DFT results

haydeeite (Cu3Mg(OH)6Cl2)
functional: r2SCAN+U+rVV10
cell volume per atom: 11 Å3/atom
experimental value: volume 10.88 Å³/atom (293 K, diffraction)

Pd16B3 (C2/c)
functional: r2SCAN
cell volume per atom: 14 Å3/atom

monoclinic Ga4 Nb1 O8 (C2/m)
functional: r2SCAN
bulk modulus: 165 GPa

tetragonal As1 In2 P1 (P-4m2), hydrogen in an interstitial position
functional: the study of a defect in HSE06 (with r2SCAN+rVV10's lattice and size correction)
HSE06 ΔE_form(H_i, q = +1) at the top of the valence band with the chemical potential taken from H2 gas: 0.83 eV

tetragonal Cd2 S4 Si1 (I-42m)
functional: HSE06
cell volume per atom: 25 Å3/atom

AgMg15Hf8O32 (Cm)
functional: r2SCAN
G: 53 GPa
modulus of elasticity in tension: 141 GPa

orthorhombic Ag2 Ge1 S3 (Cmc21)
functional: HSE06
theoretical minimum vertical gap between the valence and conduction bands: 1.80 eV
experimental value: smallest direct gap 2.13 eV (powder, UV-vis diffuse reflectance)

cubic Cu1 S8 Sn4(100) slab (F-43m)
functional: r2SCAN
adsorption energy of intact H2O (r²SCAN): -0.60 eV